Simulation summary

HSE predicts that tetragonal Ga₅RhU in P4/mmm ([100] axis strained uniaxially by +1.6%) has a theoretical energy band gap of 0.00 eV.

r²SCAN predicts that cubic Al₆Ba₄O₁₂Te in I-43m has a volume of 19.3 A^3/atom.

HSE gives orthorhombic Ga₂IrO₆ in Pnnm a theoretical energy band gap of 0.00 eV.

PET-MAD-S 1.6 (machine-learned potential) gives monoclinic BiSn₂Au₄Sb in P2 a polycrystalline shear wave velocity of 1.020 km/s and a θ_D^el of 120.0 K.

GGA-PBEsol gives double perovskite TaLa₂NaO₆ (under biaxial strain of +2.4% in the (100) plane) (remark: doubtful) a harmonic mean of the directional hole effective masses of 2.909 mₑ.

HSE gives orthorhombic Ni₃CoPd₂Ir₂Si₄ in Fmm2 (Fmm2 ordering) a density of electronic states g(E) within roughly 0.4 eV on either side of the Fermi level of 0.334 states/eV per atom.

TM predicts that orthorhombic LiH₂OCl in Pmma has a volume of 10.8 A^3/atom. Measurements on LiH2OCl (Cmcm) find a volume of 11.10 Å³/atom (diffraction).

r²SCAN gives LaYAl2O6 in Imm2 (at 12 GPa) an effective mass of electrons of 0.71 mₑ.

MGGAC predicts that YNiGe in P63/mmc (on the lattice of LaNiGe) has a theoretical energy band gap of 0.00 eV.

GGA-PBEsol gives rhombohedral Pb₄GeS₂Se₃ in R-3m a G_Hill of 33.95 GPa, a polycrystalline Young's modulus (Hill) of 85.24 GPa, an elastic stiffness c11 of 100.0 GPa, an elastic stiffness c12 of 27.73 GPa, an elastic stiffness c13 of 44.94 GPa and an elastic stiffness c33 of 87.41 GPa.

r2SCAN+D3(BJ)-ATM+SOC predicts that Cd3Hg2Se4Te in Imm2 has a formation enthalpy of -0.50 eV/atom.

SCAN predicts that monoclinic Cu₂ScLaCa₂Se₆ in Pm (remark: doubtful: it includes the strain energy of another functional's geometry) has a formation enthalpy of -1.64 eV/atom.